[WC] La-Lu-Ni-Ga compound LaLuNi4Ga2 (space group #187): volume = 16 Å³ per atom
[SevenNet-0+D3(BJ) (machine-learned potential)] ZrAs2O6F2 (space group #164), +2.4% [0001] uniaxial strain: volume = 16 Å³ per atom
[PBEsol] tantalum oxide (Ta6O) (space group #12): volume = 16 Å³ per atom
[HSE06] KCu2AsO4 (space group #23): volume = 15 Å³ per atom
[PBEsol] Zn4SeTe2S (space group #8), -0.8% [001] uniaxial strain: volume = 24 Å³ per atom
[HISS] Hf-Ir-Au compound Hf4Ir3Au (space group #6): volume = 18 Å³ per atom
[TM] Cr2GaC MAX phase (space group #194), +1% [0001] uniaxial strain: volume = 11 Å³ per atom
[PBEsol] vanadium gold aluminum germanide (V4AuAlGe2) (space group #187): volume = 14 Å³ per atom
[r2SCAN+D3(BJ)] titanium sulfide (TiS2) (space group #166), at p = 4 GPa: volume = 19 Å³ per atom [experiment: TiS2 (C2/m) at ambient pressure: volume 39.12 Å³/atom (diffraction)]
[PET-MAD-S 1.6 (machine-learned potential)] zirconium palladium indium phosphide (Zr2Pd2InP) (space group #122), (100)-plane biaxial strain: +1.5%: volume = 20 Å³ per atom
[MACE-MPA-0 (machine-learned potential)] yttrium oxide (Y2O) (space group #141): volume = 20 Å³ per atom
[SevenNet-l3i5 (machine-learned potential)] Pt-Rh-Cu compound Pt4RhCu5 (space group #12): volume = 14 Å³ per atom
[MEAM (force field)] TiAl3-type VPt3, (100)-plane biaxial strain: +0.75%: volume = 15 Å³ per atom [experiment: unstrained VPt3 (I4/mmm): volume 14.58 Å³/atom (diffraction)]
[PET-MAD-S 1.6 (machine-learned potential)] Cu-Au-Sn compound Cu2Au3Sn (space group #65): volume = 17 Å³ per atom
[PET-OMAD-S (machine-learned potential)] delta′-Ti2N (space group I41/amd): volume = 12 Å³ per atom [experiment: volume 12.58 Å³/atom (diffraction)]
[LDA] anti-ReO3 Cu3N, (110)-plane biaxial strain: -1.6%: volume = 13 Å³ per atom [experiment: unstrained Cu3N (Pm-3m): volume 13.87 Å³/atom (diffraction)]
[r2SCAN+D3(BJ)] WSTe (space group #186): volume = 21 Å³ per atom
[PET-OMat-S (machine-learned potential)] Ti-Rh compound Ti2Rh (space group #139), at p = 7.5 GPa: volume = 15 Å³ per atom
[r2SCAN] iron silicide (Fe3Si4) (space group #12), treated as non-magnetic: volume = 12 Å³ per atom
[Stillinger-Weber (force field)] Zn7S5SeTe (space group R3m), +0.5% uniaxial strain along [0001]: volume = 22 Å³ per atom
[HSE12] Nd-Cu-Ga compound NdCuGa3 (space group #107): volume = 19 Å³ per atom [experiment: volume 18.39 Å³/atom (293 K, diffraction)]
[PBEsol] Hf-In compound Hf7In (space group #65), at p = 3 GPa: volume = 21 Å³ per atom
[LDA] Y-Cr-Rh compound YCrRh6 (space group #123): volume = 14 Å³ per atom
[WC] ScSiIO6 (space group #149): volume = 11 Å³ per atom
[PBEsol] calcium iridium oxide (CaIrO3) (space group #182), at p = 6 GPa: volume = 13 Å³ per atom [experiment: CaIrO3 (Cmcm) at ambient pressure: volume 11.29 Å³/atom (2 K, diffraction)]
[r2SCAN] zinc telluride (ZnTe): volume = 29 Å³ per atom [experiment: volume 28.08 Å³/atom (diffraction)]
[HSE06] mercury zinc sulfide (HgZn3S4) (space group #38), Ima2 configuration: volume = 21 Å³ per atom
[PET-OMAD-S (machine-learned potential)] Ru-Co-Ag-Al compound Ru2CoAgAl6 (space group #38), at p = 5 GPa: volume = 13 Å³ per atom
[PET-MAD-S 1.6 (machine-learned potential)] Sr2ZnF6 (space group I4/mmm): volume = 14 Å³ per atom
[PBEsol] Co-Ag-Cu compound CoAg6Cu5 (space group #71): volume = 14 Å³ per atom
[PET-OMat-S (machine-learned potential)] MoTiSn2Se8 (space group C2/m): volume = 26 Å³ per atom
[r2SCAN] Zr6AlGaP (space group P-6): volume = 20 Å³ per atom